First-principles data

[a calculation of effective masses (r2SCAN on HSE06's structure, without spin-orbit coupling)] Ac2O3 [P-3m1]: ⟨m_h*⟩ = 1.86 m_0, electron density-of-states effective mass = 0.34 m_0, smallest principal value of the conduction-band effective mass tensor = 0.32 m_0, maximum directional electron effective mass = 0.38 m_0, energy separation to the next conduction band at the CBM = 1.57 eV, hole density-of-states effective mass = 7.35 m_0
[a calculation of effective masses (r2SCAN on HSE06's structure, without spin-orbit coupling)] cubic double perovskite Sr2GaSbO6: ⟨m_h*⟩ = 1.80 m_0, electron density-of-states effective mass = 0.23 m_0, smallest principal value of the conduction-band effective mass tensor = 0.24 m_0, maximum directional electron effective mass = 0.24 m_0, energy separation to the next conduction band at the CBM = 4.07 eV, hole density-of-states effective mass = 5.11 m_0
[r2SCAN+rVV10, averaged at 300 K] orthorhombic chromium dichloride (CrCl2) [Pnnm]: ⟨m_h*⟩ = 11.26 m_0
[r2SCAN, averaged at 300 K] Sr2YSbO6 [R-3]: ⟨m_h*⟩ = 3.24 m_0
[r2SCAN, averaged at 300 K] monoclinic Li10PbSi2O10 [C2/m]: ⟨m_h*⟩ = 5.73 m_0
[r2SCAN, averaged at 300 K] hexagonal CaMn2As2 [P6_3/mmc]: ⟨m_h*⟩ = 0.51 m_0
[r2SCAN+rVV10, averaged at 300 K] tetragonal Cd5In2Te8 [I-4m2]: ⟨m_h*⟩ = 0.65 m_0
[r2SCAN, averaged at 300 K] LiSrSb [Pnma]: ⟨m_h*⟩ = 0.35 m_0
[r2SCAN+rVV10, averaged at 300 K] monoclinic ZnSiSbAs [Cc]: ⟨m_h*⟩ = 0.26 m_0
[r2SCAN+rVV10, averaged at 300 K] trigonal CaInSeBr3 [P3m1]: ⟨m_h*⟩ = 3.69 m_0
[r2SCAN+rVV10, averaged at 300 K] monoclinic ThTe2I2 [C2/m]: ⟨m_h*⟩ = 1.44 m_0
[a calculation of effective masses (r2SCAN on HSE06's structure, without spin-orbit coupling)] K2AgSb [Cmcm]: ⟨m_h*⟩ = 1.86 m_0, electron density-of-states effective mass = 0.53 m_0, smallest principal value of the conduction-band effective mass tensor = 0.21 m_0, maximum directional electron effective mass = 0.98 m_0, energy separation to the next conduction band at the CBM = 0.22 eV, hole density-of-states effective mass = 1.73 m_0
[r2SCAN+rVV10, averaged at 300 K] delta-gallium monoselenide: ⟨m_h*⟩ = 0.38 m_0; vs lab value: GaSe (P63mc): hole mass 1.17 m_e (film, 3 layers, in the basal plane, room-temperature ARPES)
[r2SCAN+rVV10, averaged at 300 K] GaTeI [P3m1]: ⟨m_h*⟩ = 1.55 m_0
[r2SCAN, averaged at 300 K] rhombohedral B2SeS [R3m]: ⟨m_h*⟩ = 0.70 m_0
[a calculation of effective masses (r2SCAN on HSE06's structure, without spin-orbit coupling)] ilmenite-type magnesium metastannate [R-3]: ⟨m_h*⟩ = 2.63 m_0, electron density-of-states effective mass = 0.32 m_0, smallest principal value of the conduction-band effective mass tensor = 0.32 m_0, maximum directional electron effective mass = 0.34 m_0, energy separation to the next conduction band at the CBM = 3.35 eV, hole density-of-states effective mass = 8.95 m_0